When CoNiSi2 (P4/mmm) (-3.6% biaxial strain in the (100) plane, other dimensions held) is calculated with GGA-PBEsol, the density of states within about 0.2 eV of the Fermi energy is 0.457 states/eV per atom, the energy relative to the unstrained structure is 42.90 meV per atom and the mean in-plane stress σ∥ (positive = tensile) is -19.57 GPa.
We ran GGA-PBEsol on δ-HfN (under 4 GPa pressure) (remark: without LO-TO splitting) and found that its highest-frequency Γ mode without LO–TO splitting is 523 1/cm.
We ran LDA on Cr₂FeS₄ (Fd3̄m) (under uniaxial strain of +2.4% in the [110] direction) and found that its density of states within about 0.4 eV of the Fermi energy is 0.649 states/eV per atom, its spin polarization near the Fermi level is 68.68 % and its highest spin magnetic moment among all atomic sites is 2.624 μB. In the lab, Cr2FeS4 (Fd-3m) shows an ordered moment of 4.2 μB (for Fe, at 4.2 K, by neutron diffraction, on a powder).
When Co₇Pd₃ (P3m1) (under uniaxial strain of +0.5% in the [11̄00] direction) is calculated with GGA-PBE, the cell parameter a is 2.631 Å, the cell length c is 20.81 Å, the calculated density is 9.771 g cm⁻³, the mean nearest-neighbour (NN) spacing is 2.506 Å, the shortest Co–neighbor distance in the first coordination shell is 2.423 Å and the longest Co–X distance (X = first-shell neighbor) is 2.671 Å.
We ran r²SCAN on HfNb3O8 (Pmmm) and found that its ΔEf is -3.0 eV per atom.
We ran PW91 on a 2D slab of Te₂W (uniaxially strained in-plane by -1.6%, normal to a shortest lattice vector) and found that its electron affinity (EA) is 3.6 eV.
When InKSe₂ (I4̄2d) is calculated with GGA-PBE, the calculated density is 3.786 g cm⁻³, the mean nearest-neighbour (NN) spacing is 2.787 Å, the cell parameter a is 7.560 Å, the cell length c is 9.575 Å and the average K-site bond length (4 nearest neighbors) is 3.295 Å.
When LiMn₂Se₄ (Fd3̄m) is calculated with HSE, the net spin moment is 1.0 μB/atom.
We ran MACE-MPA-0 (machine-learned potential) on HfRu2N3 (P-3m1) (remark: doubtful: it relaxed to a cell whose proportions differ from the given one's by over 8%) and found that its ΔEf is -0.2 eV per atom.
When AsIn₂P (I4̄2d) (under uniaxial strain of +1% in the [001] direction) is calculated with GGA-PBEsol (remark: doubtful: so small a gap may close between the k-points), the calculated band gap Eg is 0.1 eV.
We ran GGA-PBEsol on CdS₂Zn (Pm) and found that its cell parameter a is 6.859 Å, its lattice constant b is 3.940 Å, its cell length c is 13.17 Å, its calculated density is 4.582 g cm⁻³, its mean nearest-neighbour (NN) spacing is 2.380 Å and its interaxial angle β in the conventional cell is 99.91 deg.
When cubic O₃SrV (Pm3̄m) (FM ordering) is calculated with GGA-PBEsol (remark: doubtful), the net spin moment is 0.1 μB/atom.
When Fe2IrPd (P4/mmm) (+1.6% biaxial strain in the (001) plane, other dimensions held) is calculated with r²SCAN, the net spin moment is 0.0 μB/atom.
When CuMn₃N (P4̄m2) is calculated with GGA-PBEsol, the net spin moment is 0.0 μB/atom.
We ran GGA-PBEsol on RbK5Cl6 (C2/m) (+2.25% biaxial strain in the (100) plane) and found that its cell parameter a is 7.567 Å, its lattice constant b is 13.66 Å, its cell length c is 7.888 Å, its calculated density is 2.144 g cm⁻³, its mean nearest-neighbour (NN) spacing is 3.132 Å and its shortest Cl–neighbor distance in the first coordination shell is 3.107 Å.
When AsIn₃NP (P3m1) (uniaxially strained by +1.5% along [0001], zero transverse strain) is calculated with GGA-PBE, the calculated band gap Eg is 0.0 eV.